crystal	space group	lab value	functional	result
F$_2$O$_5$PbTa$_2$	Fmm2, No. 42	-	r2SCAN+rVV10	volume 12.6 Å³ per atom
O$_5$PV	C2, No. 5	O5PV (Pnma): volume 11.87 Å³/atom (diffraction)	r2SCAN+rVV10	volume 10.9 Å³ per atom
ZnBe2MoN4	Pmn21	-	r2SCAN	volume 9.9 Å³ per atom
ClCs$_2$F$_5$V$_2$	Amm2, No. 38	-	r2SCAN+U	volume 20.6 Å³ per atom
AlRe$_2$	I4/mmm, No. 139	-	r2SCAN	formation energy -0.31 eV per atom
BBe$_2$F$_2$O$_3$Rb	R32, No. 155	optical gap 7.75 eV (UV absorption edge)	HSE06	calculated band gap 7.94 eV
Cl$_3$I	P$\bar{1}$, No. 2	-	r2SCAN+rVV10	calculated least direct gap 1.81 eV
K$_2$Po$_2$Zn	Ibam, No. 72	-	HSE06	calculated least direct gap 2.04 eV
Pt$_8$Rh$_8$Sc$_6$Si$_7$	Fm$\bar{3}$m, No. 225	-	r2SCAN	volume 15.2 Å³ per atom
LiBe2BO4	Pmn21	-	r2SCAN	shear modulus 141 GPa; Young's modulus 342 GPa
FeS	P6$_3$mc, No. 186	FeS (troilite, P-62c): formation enthalpy -100 kJ/mol (298.15 K)	r2SCAN	formation energy -0.47 eV per atom
F$_4$MoO$_2$V	I4/m, No. 87	-	r2SCAN+rVV10	density 3.90 g/cm³; energy above competing phases 88 meV/atom; cohesive energy 5.27 eV/atom; states at Fermi level 0.16 per eV per atom